DFT results

Formula  Space group  Case  measured  Functional  Remark  Result
orthorhombic KLaTi2O6  Amm2, orthorhombic  strained +2.4% in shear between [001] and [100]  -  SevenNet-l3i5+D3(BJ) (machine-learned potential)  doubtful  total energy per atom referenced to zero strain 1.959 meV per atom; shear stress τ 2.204 GPa
rhombohedral germanium monosulfide (GeS)  R3m, rhombohedral  -  -  RPBE  doubtful: it relaxed to a cell whose proportions differ from the given one's by over 8%  Hill shear modulus 14.43 GPa; modulus of elasticity (Hill average) 35.12 GPa; elastic tensor component C11 80.79 GPa; elastic tensor component C12 26.58 GPa; elastic tensor component C13 17.75 GPa
monoclinic titanium orthosilicate (TiSiO4)  P2, monoclinic  +1.5% [001] uniaxial strain  -  rigid-ion Morse (force field)  -  lowest optical phonon frequency at Γ (imaginary shown as negative) 32.94 cm⁻¹
trigonal MoReSn2S8  P3m1, trigonal  -1.2% [11-20] uniaxial strain  -  PBE+D3(BJ)  -  volume 19 Å³/atom
monoclinic KSc2CuO4  C2/m, monoclinic  at p = 2 GPa  -  PET-MAD-S 1.6 (machine-learned potential)  -  volume 13 Å³/atom
rhombohedral Hf3Zr2CN4  R3m, rhombohedral  -  -  GGA-PBEsol  -  volume 12 Å³/atom
tetragonal ordered In0.25Ga0.5Al0.25As  P-4m2, tetragonal  -3.6% [100] uniaxial strain  -  r²SCAN  without LO-TO splitting  highest phonon wavenumber at q = 0 (without LO–TO splitting) 385 cm⁻¹
hexagonal Laves phase TiFe2  -  -  volume 13.00 Å³/atom (diffraction)  GGA-PBE  doubtful  volume 13 Å³/atom
tetragonal YScN2  P-4m2, tetragonal  -  -  MACE-MPA-0+D3(BJ) (machine-learned potential)  -  formation enthalpy -1.6 eV atom⁻¹
rhombohedral indium monoselenide (InSe)  R3m, rhombohedral  -  a = 4.015 Å (rhombohedral), density 5.53 g/cm³ (rhombohedral)  PBE+D3(BJ)  -  cell parameter a 4.025 Å; c-axis lattice parameter 24.83 Å; mass density 5.543 g/cm^3; mean distance to the closest neighbouring atom 2.655 Å
rock-salt thallium bromide  Fm-3m, cubic  -  TlBr (Pm-3m): smallest direct gap 3.05 eV (optical)  GGA-PBE  -  theoretical minimum direct band gap 2.308 eV
hexagonal ordered AlSe0.5S0.5  P-6m2, hexagonal  -  -  PBE+D3(BJ)  -  lowest optical phonon frequency at Γ (imaginary shown as negative) 25.55 cm⁻¹; mean high-frequency relative permittivity 6.360; n_avg (long-wavelength limit, mean over directions) 2.522; birefringence (n_e − n_o) -0.334
Fe6CoPt  P4/mmm  -  -  r²SCAN  doubtful: it includes the strain energy of another functional's geometry  formation enthalpy -0.2 eV atom⁻¹
monoclinic MgGeZn2O4  Cm, monoclinic  using the MgCdZn2O4 cell parameters  -  GGA-PBE  -  theoretical VBM–CBM gap 1.5 eV
monoclinic ZrPtP2Cl2  Pm, monoclinic  -  -  vdW-DF-cx  -  theoretical VBM–CBM gap 0.2 eV
trigonal ordered Hf1.5Ti0.5AlC  P3m1, trigonal  (10-10) biaxial strain, ε = +1.5%  -  PET-MAD-S 1.6 (machine-learned potential)  -  volume 16 Å³/atom
tetragonal Ga7As6Sb  I-4m2, tetragonal  -  -  GGA-PBEsol  -  cell parameter a 4.056 Å; c-axis lattice parameter 39.96 Å; mass density 5.351 g/cm^3; mean distance to the closest neighbouring atom 2.471 Å; shortest bond length from Sb to its first coordination sphere 2.589 Å; longest Sb bond length in the first coordination shell 2.589 Å
orthorhombic WPtO4  Cmmm, orthorhombic  -  -  SevenNet-0 (machine-learned potential)  doubtful: it relaxed to a cell whose proportions differ from the given one's by over 8%  volume 12 Å³/atom
tetragonal La5Si3  I4/mcm, tetragonal  -  volume 28.05 Å³/atom (diffraction)  GGA-PBEsol  -  volume 27 Å³/atom
cubic vanadium carbide (VC)  Fm-3m, cubic  using the TiC cell parameters  -  rev-vdW-DF2  without LO-TO splitting  highest phonon wavenumber at q = 0 (without LO–TO splitting) 414 cm⁻¹
cubic SrCaScReO6  F-43m, cubic  -  -  GGA-PBEsol  -  magnetic moment per atom 0.1 μB per atom
rhombohedral TiTaNb2Ru8  R3m, rhombohedral  -  -  GGA-PBEsol  -  electronic DOS in a window of about ±0.4 eV centered on the Fermi energy 1.156 states/eV per atom
orthorhombic LiAlSn2O6  Pmm2, orthorhombic  -  -  GGA-PBEsol  doubtful: it includes the strain energy of another functional's geometry  formation enthalpy -1.8 eV atom⁻¹
Pb3S2Se  Immm  -0.75% uniaxial strain along [100]  -  optB88-vdW  -  total energy per atom referenced to zero strain 0.296 meV per atom; uniaxial stress σ (positive in tension) -0.448 GPa